First-principles data

DFT-LDA gives RbAgSiH6 (P312) a volume per atom of 12.9 Å³/atom.

rev-vdW-DF2 gives TiSnPtS₆ (P3m1, No. 156) a volume per atom of 20.4 Å³/atom.

DFT (PBEsol) predicts that V₃FeAl₂C₂ (P3m1, No. 156) has a volume per atom of 11.5 Å³/atom.

SOGGA predicts that stannite copper cadmium germanium selenide (I4̄2m, No. 121) (uniaxial strain ∥ [110]: -2.4%) has a volume per atom of 22.2 Å³/atom.

r2SCAN meta-GGA gives yttrium sesquiselenide (Ia3̄, No. 206) a volume per atom of 29.1 Å³/atom.

DFT-LDA gives CuAu-ordered copper indium disulfide ((001) in-plane biaxial strain of -1.6%) a volume per atom of 19.9 Å³/atom. When unstrained CuInS2 (I-42d) is measured, the volume is 21.20 Å³/atom (diffraction).

BEEF-vdW gives Ti₂RuRh₅ (I4/mmm, No. 139) a volume per atom of 14.4 Å³/atom.

r²SCAN+rVV10 predicts that BaSrScHfO6 (F-43m) has a volume per atom of 14.1 Å³/atom.

SG4 predicts that ordered Sn₀.₀₆₂₅Ge₀.₁₂₅Si₀.₈₁₂₅ (P4̄2m, No. 111) has a volume per atom of 20.9 Å³/atom.

PET-MAD-S 1.6 (machine-learned potential) predicts that MgSbF₅ (Immm, No. 71) has a volume per atom of 14.4 Å³/atom.

PET-OMAD-S (machine-learned potential) predicts that V₄PbSiN₂ (P2/m, No. 10) has a volume per atom of 12.4 Å³/atom.

GFN1-xTB (tight binding) predicts that InGa4Al2As7 (R3m) has a volume per atom of 23.5 Å³/atom.

DFT (PBEsol) gives Ti2Co3Sn2 (R3m) a volume per atom of 14.7 Å³/atom.

r2SCAN meta-GGA gives Au₄In₃Sb (Cmmm, No. 65) a volume per atom of 22.9 Å³/atom.

r²SCAN+D3(BJ) predicts that Mg₂Sc₂S₃Te₂ (P3̄m1, No. 164) has a volume per atom of 25.7 Å³/atom.

DFT (PBEsol) predicts that ScCu2O4 (I41/a) has a volume per atom of 9.8 Å³/atom.

DFT (PBEsol) gives TiAlCu₃ (R3m, No. 160) (R3m-ordered, unlike-pair fraction 57%) a volume per atom of 13.0 Å³/atom.

r2SCAN meta-GGA gives CdSiO3 (P21/c) (+2% uniaxial strain along [010]) a volume per atom of 12.8 Å³/atom. When unstrained CdSiO3 (P21/c) is measured, the volume is 12.62 Å³/atom (293 K, diffraction).

PET-OMAD-S+D3(BJ) (machine-learned potential) gives Mg₄WTe₃O₁₆ (C2, No. 5) a volume per atom of 11.1 Å³/atom.

DFT (PBEsol) gives TiFe4Ir (F-43m) a volume per atom of 11.9 Å³/atom.

r2SCAN meta-GGA gives MgTlO₆Br (P312, No. 149) a volume per atom of 11.5 Å³/atom.

optB88-vdW predicts that CClN (I4mm, No. 107) (at a pressure of 4 GPa) has a volume per atom of 17.8 Å³/atom. When CClN (Pmmn) at ambient pressure is measured, the volume is 21.63 Å³/atom (diffraction).

DFT-LDA gives α′-Ag₃In (Pm3̄m, No. 221) (uniaxial strain ∥ [111]: +3.6%) a volume per atom of 17.5 Å³/atom. As measured, unstrained Ag3In (Pm-3m) has a volume of 17.79 Å³/atom (diffraction).

HISS predicts that ordered MnAl₀.₅Ga₀.₅ (P4/mmm, No. 123) (remark: doubtful) has a volume per atom of 16.2 Å³/atom.